Computed values

Compound, Symmetry, Functional, Remark, Computed band gap [eV], measured
LiTlSnTe2, "P4/nmm, No. 129", hybrid DFT (HSE06), -, 0.88, -
MgSiF6, "R-3, No. 148", hybrid DFT (HSE06), -, 10.41, -
P2TeO7, "Cc, No. 9", hybrid DFT (HSE06), -, 5.37, -
NaSmS2, "R-3m, No. 166", hybrid DFT (HSE06), 4f levels left out, 3.01, -
HoAlS3, "R32, No. 155", hybrid DFT (HSE06), 4f levels left out, 2.78, -
ThSn2, Cmcm, DFT (r2SCAN), -, 0.00, -
Co3Al2Si, "P-3m1, No. 164", DFT (PBE), -, 0.00, -
K3BiBr3Cl3, "Pc, No. 7", hybrid DFT (HSE06), -, 4.77, -
CsSnI3, "Pnma, No. 62", hybrid DFT (HSE06), -, 1.07, -
Sc4CuTe2, "I4/mcm, No. 140", DFT (PBE), -, 0.00, -
beta-PtBr2, -, hybrid DFT (HSE06), -, 2.65, -
Cu2MgSiTe4, I-4, HSEsol, -, 1.47, -
Li2SiN2, "Pna2_1, No. 33", DFT (r2SCAN), -, 5.05, -
CuPt2O4, P42/mmc, DFT (r2SCAN), -, 0.00, -
CuNiF6, "P-1, No. 2", hybrid DFT (HSE06), -, 1.89, -
Ba3Hf2SnO9, P-3m1, DD-r²SCANH with spin-orbit coupling, -, 6.92, -
NaAlH4, "P2_1/c, No. 14", hybrid DFT (HSE06), -, 4.43, -
ScGa, I41/amd, DFT (PBE), -, 0.00, -
Rh2ZrIn, "Fm-3m, No. 225", DFT (PBE), -, 0.00, -
RbCdSb, "P4/nmm, No. 129", HSEsol, -, 0.09, -
SrHgSe2, Pnma, hybrid DFT (HSE06), -, 2.38, -
Ba2ErInSe3S2, Cmc21, DFT (PBE), 4f levels left out, 1.45, -
Na2CdGeS4, "I-4, No. 82", HSEsol, -, 3.42, -
Hf2OsSi, Fm-3m, DFT (r2SCAN), -, 0.00, -
RbBi2F7, "C2/m, No. 12", an optimally tuned hybrid with spin-orbit coupling, -, 6.58, -
Tl3AsS3, "R3m, No. 160", an optimally tuned hybrid with spin-orbit coupling, -, 1.52, -
CaMg2N2, "P-3m1, No. 164", hybrid DFT (HSE06), -, 3.26, "band gap 3.2 eV (trigonal P-3m1, powder, 300 K, diffuse reflectance)"
LiB2O3, "P-1, No. 2", hybrid DFT (HSE06), -, 3.87, -
ThCr2Si2-type LaCo2Si2, -, DFT (PBE), -, 0.00, -
CsH, P63/mmc, hybrid DFT (HSE06), -, 3.87, CsH (Fm-3m): band gap 4.4 eV (at zero pressure)
YCo4Ge2, "P4_2/mnm, No. 136", DFT (r2SCAN), -, 0.00, -
YNbSe2Br5, "F222, No. 22", r²SCAN+D4, -, 1.51, -